How well do first-principles methods describe marcasite-type NiAs2?

Band gap
- calculated, LDA+SOC: 0.00 eV
- calculated, LAK: 0.00 eV
- calculated, r2SCAN+rVV10: 0.00 eV
- calculated, DFT-PBE: 0.00 eV
- calculated, DFT-PBEsol: 0.00 eV
- calculated, revTPSS: 0.00 eV
- calculated, rev-vdW-DF2: 0.00 eV
- calculated, DFT-r2SCAN: 0.00 eV
- calculated, WC+SOC: 0.00 eV
- calculated, mBEEF: 0.00 eV
- calculated, DFT-HSE06: 0.00 eV
- calculated, WC: 0.00 eV
- calculated, DFT (LDA): 0.00 eV
- calculated, SCAN: 0.00 eV
- measured: 0.05 eV (β, rammelsbergite, marcasite type, ceramic, thermal gap, approximate, from data at 400-500 K, resistivity vs temperature)

Volume
- calculated, DFT (LDA): 15.68 Å³/atom
- calculated, DFT-PBE: 16.71 Å³/atom
- calculated, r2SCAN+rVV10: 16.1 Å³/atom
- calculated, revPBE: 17.37 Å³/atom
- calculated, DFT-r2SCAN: 16.26 Å³/atom
- calculated, TM: 15.89 Å³/atom
- calculated, WC: 16.36 Å³/atom
- calculated, SevenNet-l3i5 (machine-learned potential): 16.65 Å³/atom
- calculated, mBEEF: 15.81 Å³/atom
- calculated, PET-OMat-S (machine-learned potential): 16.57 Å³/atom
- calculated, MACE-MPA-0 (machine-learned potential): 16.63 Å³/atom
- calculated, DFT-PBEsol: 15.99 Å³/atom
- calculated, PET-OMAD-S (machine-learned potential): 16.07 Å³/atom
- calculated, rev-vdW-DF2: 16.8 Å³/atom
- measured: 16.29 Å³/atom (diffraction)
- measured: 16.29 Å³/atom (diffraction)

Density
- calculated, DFT (LDA): 7.406 g/cm³
- calculated, DFT-PBE: 6.91 g/cm³
- calculated, r2SCAN+rVV10: 7.17 g/cm³
- calculated, DFT-r2SCAN: 7.1 g/cm³
- calculated, DFT-PBEsol: 7.219 g/cm³
- measured: 7.091 g/cm³ (rammelsbergite, 300 K)